DFT results

1. F5 Sb1 Sr1 [Pbcm]: the RPA on the volume (on r2SCAN's orbitals) RPA atomic volume 15.30 Å3/atom; vs experiment: volume 15.55 Å³/atom (diffraction)
2. FeB-type thorium monosilicide: the RPA on the volume (on r2SCAN's orbitals) RPA atomic volume 24.19 Å3/atom; vs experiment: volume 24.08 Å³/atom (diffraction)
3. Al1 Si1 Y1 [Cmcm]: the RPA on the volume (on r2SCAN's orbitals) RPA atomic volume 19.45 Å3/atom; vs experiment: volume 19.57 Å³/atom (diffraction)
4. Rh4 Sr1 Y1 [F-43m]: the RPA on the volume (on r2SCAN's orbitals) RPA atomic volume 18.27 Å3/atom